- spinel Cr₂CdS₄ [No. 227], (001) in-plane biaxial strain of -1%: DFT-r2SCAN (remark: without LO-TO splitting) highest optical phonon frequency at Γ 391 cm^-1 [expt.: unstrained Cr2CdS4 (cubic spinel, Fd-3m): highest zone-centre phonon = 396 cm⁻¹ (single crystal, Raman scattering)]
- zinc-blende CdTe [F-43m]: DFT (LDA) (remark: without LO-TO splitting) highest optical phonon frequency at Γ 151 cm^-1 [expt.: highest zone-centre phonon = 141 cm⁻¹ (Raman scattering)]
- rock-salt LaS [No. 225]: DFT-PBEsol (remark: without LO-TO splitting) highest optical phonon frequency at Γ 268 cm^-1
- SiC [No. 25]: PET-MAD-S 1.6 (machine-learned potential) (remark: without LO-TO splitting) highest optical phonon frequency at Γ 947 cm^-1 [expt.: SiC (3-layer polytype, F-43m): highest zone-centre phonon = 795 cm⁻¹ (Raman)]
- orthorhombic perovskite TiBaO₃, +2% equibiaxial strain in (100), other strain components zero: DFT-PBEsol (remark: without LO-TO splitting) highest optical phonon frequency at Γ 545 cm^-1 [expt.: unstrained TiBaO3 (Amm2): highest zone-centre phonon = 532 cm⁻¹ (Raman scattering)]
- Sb₂S₃ [No. 166]: vdW-DF2 (remark: without LO-TO splitting) highest optical phonon frequency at Γ 257 cm^-1
- tetragonal PtS, (100) in-plane biaxial strain of +1.5%: DFT-PBEsol (remark: without LO-TO splitting) highest optical phonon frequency at Γ 457 cm^-1
- B2 CoSi, under 1.5 GPa pressure: DFT-PBEsol (remark: without LO-TO splitting) highest optical phonon frequency at Γ 289 cm^-1 [expt.: CoSi (B20 cubic, P213) at ambient pressure: highest zone-centre phonon = 423.4 cm⁻¹ (single crystal, 40 K, inelastic neutron scattering)]